First-principles data

- ordered Ge0.5Sn0.5O2 [No. 65], (010) facet, 13.1 Å thick film: PBE CBM depth below vacuum 6.40 eV
- InCuCoSb [No. 31]: SevenNet-l3i5 (machine-learned potential) incompressibility 96 GPa
- SnGeSb2Te5 [Cm], (010) surface, 12.4 Å film: LDA CBM depth below vacuum 4.12 eV
- SnGeSb4Se8 [No. 12], 2D sheet, 2L: r2SCAN+rVV10 (remark: doubtful: it includes the strain energy of another functional's geometry) cleavage energy 0.26 J/m²
- AlCrTiC [No. 164], (10-10) facet, 7.7 Å thick film: PBE (remark: doubtful) computed bandgap 0.00 eV
- NiCoSi4 [No. 123], neutral Ni vacancy defect, 24-atom cell, chemical potentials of the pure elements: LDA (remark: doubtful: it includes the strain energy of another functional's geometry) defect formation enthalpy ΔH_f 2.77 eV
- ordered Ge0.875Si0.125 [No. 12], neutral Ge vacancy defect (site 4 of 5), 32-atom host supercell: PBEsol average outward displacement of the defect's nearest neighbors -0.379 Å, largest displacement of a host atom 0.452 Å
- AuLiO [No. 67], neutral Li vacancy defect, 24-atom host supercell: PBEsol (remark: doubtful) total spin magnetic moment of the cell 0.256 μ_B, maximum atom-resolved spin moment 0.043 μ_B
- GaInAsSb [No. 156], (11-20) facet, 8.7 Å thick film: PBE+D4 CBM depth below vacuum 3.93 eV
- ordered Sn0.5Ge0.5 [No. 166], Sb dopant on a Sn site, substituted fraction x = 1/14: r2SCAN density of states within about 0.4 eV of the Fermi energy 0.165 states/eV per atom
- Ru2GaP [P21], (100) surface, 14.3 Å film: LAK work function 4.50 eV
- AuScSi [No. 187], (11-20) facet, 4.2 Å thick film: PBEsol work function 4.44 eV
- GaCaN [No. 129], (100) facet, 3.5 Å thick film: PBEsol mean nearest-neighbor separation 1.947 Å, slab thickness between the outermost nuclei 1.868 Å, minimum distance between any two atoms 1.809 Å
- PbFCl-type BaFI, (100) facet, 9.2 Å thick film: PBE ionisation energy 5.05 eV
- ordered Hf0.5Zr0.5W2 [No. 216], neutral W-on-Zr antisite, 24-atom cell, chemical potentials of the pure elements: SevenNet-0 (machine-learned potential) defect formation enthalpy ΔH_f 1.36 eV
- Sb2SeTe2 [No. 160], 2D sheet, 2L: HSE03 (remark: doubtful) ionisation energy 5.03 eV
- ZnHgSSe [No. 156], (11-20) facet, 10.1 Å thick film: rSCAN CBM depth below vacuum 4.54 eV
- MnS2 (manganese disulfide) [No. 205], (001) facet, 5.5 Å thick film: LDA maximum atom-resolved spin moment 2.833 μ_B
- Bi3SbTe6, neutral Te vacancy defect (site 4 of 6) in a sheet, 20-atom host supercell: PBE ionisation energy 4.53 eV
- epsilon-hafnium dihydride [No. 139]: PBEsol density of states within about 0.4 eV of the Fermi energy 0.189 states/eV per atom
- ordered PdGe0.5Si0.5 [No. 31], (100) facet, 3.5 Å thick film: PBEsol (remark: doubtful: it includes the strain energy of another functional's geometry) surface formation energy 1.37 J/m²
- VTaO5 [No. 31], (100) facet, 9.4 Å thick film: revPBE ionisation energy 6.19 eV
- PtSnS4 [No. 10], 2D sheet, 1 layer thick: LDA computed min. direct gap 1.649 eV
- vacancy-ordered double perovskite Rb2SnCl6 [Fm-3m]: r2SCAN+D3(BJ)-ATM average volume per atom 28.4 Å^3/atom [measured: volume 28.94 Å³/atom (diffraction)]
- Zn3Cd2S4Se [No. 160]: Stillinger-Weber (force field) minimum optical phonon frequency ω_min at the Γ point (imaginary modes negative) 50.01 cm-1
- SnSi5C6 [No. 156], B dopant on a C site (site 2 of 6), substituted fraction x = 1/24: r2SCAN (remark: doubtful) total spin magnetic moment of the cell 0.250 μ_B, maximum atom-resolved spin moment 0.043 μ_B
- CoRh [No. 166], (11-20) facet, 6.6 Å thick film: PBE work function 4.44 eV
- SiO2 (silica) [No. 5], N dopant on an O site (site 4 of 5), substituted fraction x = 1/16: PBE unit-cell edge length a 7.820 Å, lattice parameter b 12.04 Å, c-axis length 5.023 Å, avg. dopant–NN distance (2 neighbors) 1.688 Å, per-atom volume change ΔV/V_0 1.755 %
- Sn2TiHfO8 [No. 156]: MACE-MPA-0 (machine-learned potential) Γ-point frequency of the computational cell's topmost phonon branch 919.8 cm-1
- KLuF4 (potassium lutetium tetrafluoride) [No. 166], (11-20) facet, 3.9 Å thick film: HSE06@PBE computed bandgap 8.78 eV
- Zn6TeSO4 [Cm]: HSE06@PBE computed bandgap 1.89 eV
- Sn2Ge2Se2TeS [No. 6]: optB88-vdW hole effective mass (harmonic mean over directions) 0.315 m0, Γ-point frequency of the computational cell's topmost phonon branch 274.1 cm-1, enthalpy of mixing ΔH_mix from the Pm end members SnGeSeTe and SnGeSeS 23.33 meV atom⁻¹